{"formula": "Ag3Co3Sn2", "sg": "R3m", "case": "NSP calculation", "xc": "WC", "remark": "doubtful: it includes the strain energy of another functional's geometry", "relative energy (reference: run with ferromagnetic initial moments) [meV per Co atom]": 121.0}
{"formula": "MnFe2Ni", "sg": "C2/m", "xc": "MEAM (force field)", "lowest optical-branch frequency at the BZ center (negative for an imaginary mode) [cm⁻¹]": 114.5}
{"formula": "Cd3Ge3Ni4", "sg": "P2/m", "xc": "GGA-PBEsol", "unit-cell parameter a [angstrom]": 5.097, "unit-cell edge length b [angstrom]": 4.039, "c [angstrom]": 7.450, "crystal density [g/cm^3]": 8.553, "average distance from each atom to its closest neighbor [angstrom]": 2.436, "angle between the a and c axes of the conventional cell [degrees]": 90.10}
{"formula": "RuPt", "sg": "P-6m2", "xc": "r2SCAN meta-GGA", "unit-cell parameter a [angstrom]": 2.754, "c [angstrom]": 4.406, "crystal density [g/cm^3]": 16.99, "average distance from each atom to its closest neighbor [angstrom]": 2.717, "minimum distance from Pt to its nearest neighbors [angstrom]": 2.717, "maximum distance from Pt to its first-shell neighbors [angstrom]": 2.754}
{"formula": "O8ScSi2Ta", "sg": "I-4m2", "case": "uniaxial strain ε = +1% along [001]", "xc": "GGA-PBE", "atomic volume [Å3/atom]": 10.7}
{"formula": "AuBiSr", "sg": "P63/mmc", "case": "(10-10) biaxial strain, ε = -0.5%", "observed": "unstrained AuBiSr (P63/mmc): volume = 28.80 Å³/atom (diffraction)", "xc": "GGA-PBE", "atomic volume [Å3/atom]": 30.6}
{"formula": "As3B4Sb", "sg": "P-43m", "xc": "GFN1-xTB (tight binding)", "bulk modulus K [GPa]": 147}
{"formula": "CrO8RbTi3", "sg": "Cm", "xc": "PBE+U", "magnetic moment per atom [μB per atom]": 0.23}
{"formula": "AlPO4", "sg": "I-4", "xc": "PBE+D3", "conduction-band effective mass [m₀]": 0.57}
{"formula": "cubic SZO", "sg": "Pm-3m", "case": "at 1.5 GPa", "xc": "GW (G0W0@PBE)", "calculated minimum direct energy gap [eV]": 5.275}
{"formula": "AsGa4Sb3", "sg": "Amm2", "case": "Amm2 ordering, 42% unlike pairs", "xc": "MACE-MPA-0 (machine-learned potential)", "atomic volume [Å3/atom]": 28.3}
{"formula": "sodium tantalum oxide (NaTaO3)", "sg": "Amm2", "xc": "GGA-PBE", "remark": "doubtful", "average distance from each atom to its closest neighbor [angstrom]": 2.097}
{"formula": "Ga4SSe2Te", "sg": "Cm", "xc": "GW (G0W0@PBE)", "calculated VBM–CBM gap [eV]": 0.89}
{"formula": "GaAlP2", "sg": "P3m1", "case": "P3m1 order with 38% unlike pairs", "xc": "RPBE", "atomic volume [Å3/atom]": 21.6}
{"formula": "sulphur (S)", "sg": "P3121", "observed": "S (Fddd): band gap = 2.5 eV", "xc": "GW (G0W0@PBE)", "calculated VBM–CBM gap [eV]": 4.32}
{"formula": "GeSi", "sg": "Pnma", "case": "uniaxial strain ε = +3% along [010]", "xc": "MACE-MPA-0 (machine-learned potential)", "atomic volume [Å3/atom]": 22.2}
{"formula": "AuCsSe", "sg": "Cmcm", "case": "(001) biaxial strain, ε = +2.25%", "xc": "PBE+SOC", "conduction-band effective mass [m₀]": 0.42}
{"formula": "α-tungsten(VI) oxide", "sg": "P4/ncc", "observed": "WO3 (phase not stated): band gap = 2.8 eV (indirect, approximate)", "xc": "r2SCAN meta-GGA", "calculated VBM–CBM gap [eV]": 1.45}
{"formula": "8H-zinc sulphide", "sg": "P63mc", "observed": "a = 3.82, c = 24.96 Å (8H); ZnS (α, hexagonal, P63mc): density = 3.98 g/cm³", "xc": "GGA-PBE", "unit-cell parameter a [angstrom]": 3.848, "c [angstrom]": 25.16, "crystal density [g/cm^3]": 4.011, "average distance from each atom to its closest neighbor [angstrom]": 2.357}
{"formula": "B2GaSb3", "sg": "Cc", "xc": "PBEsol+D3(BJ)", "calculated VBM–CBM gap [eV]": 0.43}
{"formula": "Cd2MgS4Zn", "sg": "P3m1", "xc": "DFT-LDA", "conduction-band effective mass [m₀]": 0.15}
{"formula": "N3TaW2", "sg": "P-6m2", "xc": "rSCAN", "density of electronic states g(E) within roughly 0.2 eV on either side of the Fermi level [states/eV per atom]": 0.386}
{"formula": "I4S2Sb4SeTe", "sg": "Pm", "xc": "PBE+D4", "atomic volume [Å3/atom]": 31.2}
{"formula": "HfN6Zr5", "sg": "C2/m", "case": "(100) biaxial strain, ε = +2%", "xc": "GGA-PBEsol", "atomic volume [Å3/atom]": 12.0}
{"formula": "Co3Cu2Pt3", "sg": "R3m", "xc": "EAM (force field)", "arithmetic mean of the Voigt and Reuss shear moduli [GPa]": 54.14, "Hill Young's modulus EH [GPa]": 147.9, "second-order elastic constant C11 [GPa]": 273.6, "second-order elastic constant C12 [GPa]": 149.2, "second-order elastic constant C13 [GPa]": 128.7, "second-order elastic constant C33 [GPa]": 290.1}
{"formula": "CGePbSn", "sg": "Pmm2", "xc": "r2SCAN meta-GGA", "formation energy per atom [eV per atom]": 0.78}
{"formula": "BiKO6Ti2", "sg": "P4/mmm", "observed": "K0.5Bi0.5TiO3 (alloy, P4mm): optical gap = 3.01 eV (ceramic, direct-gap Tauc plot, UV-visible Tauc plot)", "xc": "PBE0", "calculated minimum direct energy gap [eV]": 4.400}
{"formula": "ZrVC2", "sg": "R-3m", "xc": "RPBE", "remark": "doubtful: it includes the strain energy of another functional's geometry", "formation energy per atom [eV per atom]": -0.61}
{"formula": "KLaO6Ti2", "sg": "Amm2", "case": "(001) biaxial strain, ε = +1%", "xc": "GGA-PBEsol", "strain energy Es [meV atom⁻¹]": 2.724, "⟨σ∥⟩ (tension positive) [GPa]": 3.660}
{"formula": "Al2CoRh", "sg": "C2/m", "xc": "GGA-PBEsol", "remark": "not the ground state", "⟨dNN⟩ (Co site, 12-fold coordination) [angstrom]": 2.629}
{"formula": "rock-salt cadmium selenide", "case": "initially in the B1 phase", "observed": "CdSe (P63mc): volume = 28.05 Å³/atom (diffraction)", "xc": "DFT-LDA", "atomic volume [Å3/atom]": 21.4}
{"formula": "GaIn3N4", "sg": "P63mc", "xc": "DFT-LDA", "unit-cell parameter a [angstrom]": 6.832, "c [angstrom]": 5.542, "crystal density [g/cm^3]": 6.971, "average distance from each atom to its closest neighbor [angstrom]": 2.007, "minimum distance from Ga to its nearest neighbors [angstrom]": 1.925, "maximum distance from Ga to its first-shell neighbors [angstrom]": 1.954}